## half-Heusler GeHfPt in F-43m, +2.4% uniaxial strain along [001]
GW (G0W0 from PBEsol) results
theoretical band gap: 1.36 eV

## B2 RhY in Pm-3m
PET-OMAD-S (machine-learned potential) results
shear modulus (VRH average): 31.32 GPa
Young's modulus E in the Hill approximation: 85.85 GPa
elastic tensor component C11: 142.4 GPa
elastic tensor component C12: 94.39 GPa
elastic tensor component C44: 37.41 GPa
Voigt-Reuss-Hill Poisson ratio ν_VRH: 0.370

## AlN2Sc in P-4m2, -0.8% biaxial strain in the (001) plane
PBEsol results
elastic tensor component C33: 244.3 GPa
elastic tensor component C44: 66.57 GPa
strain energy Es: 0.929 meV per atom
mean in-plane stress σ∥ (positive = tensile): -1.506 GPa
Voigt-Reuss-Hill Poisson ratio ν_VRH: 0.353
longitudinal acoustic velocity (polycrystalline average): 8.547 km s⁻¹

## CHfNTa in P4/mmm
PBEsol results
enthalpy of formation: -1.28 eV/atom

## half-Heusler AsCoTi
PET-OMat-S+D3(BJ) (machine-learned potential) results
cell volume per atom: 14.2 Å^3/atom

## CaZn2O3 in I4/mmm
rigid-ion Morse (force field) results
cell volume per atom: 11.0 Å^3/atom

## diamond (carbon), -0.8% uniaxial strain along [001]
PBE results
theoretical minimum direct energy gap: 5.442 eV
lab value: unstrained C (diamond, Fd-3m): smallest direct gap 7.3 eV

## B3 beryllium telluride, -1.6% biaxial strain in the (001) plane
PW91+SOC results
theoretical band gap: 1.50 eV
lab value: unstrained BeTe (zinc blende, F-43m): band gap 2.8 eV (300 K, indirect, optical reflection)

## TlGaSe2 (thallium gallium selenide) in I4/mcm
r²SCAN results
density: 6.724 g/cm³
⟨dNN⟩: 2.637 Å
lattice parameter a: 8.131 Å
unit-cell parameter c: 6.456 Å
average distance from the Ga site to its 4 nearest neighbors: 2.440 Å
lab value: density 6.72 g/cm³ (TlSe type, high-pressure form II, directly measured density), a = 8.053, c = 6.417 Å

## AlN (aluminium nitride), +1% uniaxial strain along [11-20]
mBJ results
theoretical minimum direct energy gap: 5.260 eV
lab value: unstrained AlN (P63mc): band gap 6.1 eV (direct)

## B2 HfRu
PBEsol results
density: 14.14 g/cm³
⟨dNN⟩: 2.773 Å
lattice parameter a: 3.202 Å
average distance from the Hf site to its 8 nearest neighbors: 2.773 Å
lab value: a = 3.225 Å (diffraction)

## Ba in Fm-3m
PBE results
near-Fermi-level density of states (DOS, window half-width ≈ 0.4 eV): 1.766 states/eV per atom